Calculated properties

Q: What does BEEF-vdW give for Mn1 Ni1 Pd6 S8 (space group P2/m, No. 10) (uniaxial ε_[100] = +1%, ε⊥ = 0)?
A: The net magnetization is 0.23 Bohr magnetons per atom.

Task: estimate the AM05 result for Co2 O3 (space group Ia-3, No. 206) (at the lattice parameters of Mn2O3).
Answer: net magnetization 0.60 Bohr magnetons per atom

Task: estimate the MS1 result for Fe2 Ni1 Si1 (space group P4/mmm, No. 123).
Answer: net magnetization 1.08 Bohr magnetons per atom
Experimentally, Fe2 Ni1 Si1 (inverse Heusler, Hg2CuTi type, F-43m) has a saturation moment per atom of 1.025 μB (SQUID magnetometry).

Q: What does HSE06 give for Cr1 F6 Rh1 (space group P-31c, No. 163) (at the lattice parameters of CuRhF6)?
A: The net magnetization is 0.38 Bohr magnetons per atom.

Task: estimate the TM result for Mn1 O6 Se1 Sr1 (space group P312, No. 149).
Answer: net magnetization 0.33 Bohr magnetons per atom

Task: estimate the OFR2 result for Mo1 O2 (space group C2/m, No. 12).
Answer: net magnetization 0.67 Bohr magnetons per atom

Q: What does WC give for Cr1 P1 Ru1 (space group Pnma, No. 62)?
A: The net magnetization is 0.00 Bohr magnetons per atom.

Q: What does PBEsol give for Fe4 Si4 U1 (space group I4/m, No. 87) (+3.6% equibiaxial strain in (001), other strain components zero) (remark: not the ground state)?
A: The net magnetization is 0.28 Bohr magnetons per atom.

Task: estimate the PBEsol result for Co6 Pd1 Pt1 (space group P4/mmm, No. 123) (+1.2% [110] uniaxial strain).
Answer: net magnetization 1.39 Bohr magnetons per atom

Q: What does rSCAN give for Al4 Co5 (space group I4/mmm, No. 139)?
A: The net magnetization is 0.80 Bohr magnetons per atom.

Q: What does r2SCAN give for F6 Fe1 K1 (space group R-3, No. 148) (at the lattice parameters of KOsF6)?
A: The net magnetization is 0.38 Bohr magnetons per atom.

Q: What does HSE06 give for Co4 Fe1 Zr1 (space group F-43m, No. 216)?
A: The net magnetization is 1.47 Bohr magnetons per atom.

Task: estimate the LDA (VWN) result for Si1 Ti3 (space group Fm-3m, No. 225) (remark: doubtful: the smearing may have much effect on the result).
Answer: net magnetization 0.08 Bohr magnetons per atom

Task: estimate the LDA result for Hf3 Mn1 Pd12 (space group P4/mmm, No. 123) ([001]–[110] shear strain: +4.5%).
Answer: net magnetization 0.27 Bohr magnetons per atom

Q: What does r2SCAN give for C1 Fe1 N2 (space group P6_3/mmc, No. 194) (remark: not the ground state)?
A: The net magnetization is 1.00 Bohr magnetons per atom.

Task: estimate the PBEsol+SOC result for Co3 Cu5 (space group P4/mmm, No. 123).
Answer: net magnetization 0.60 Bohr magnetons per atom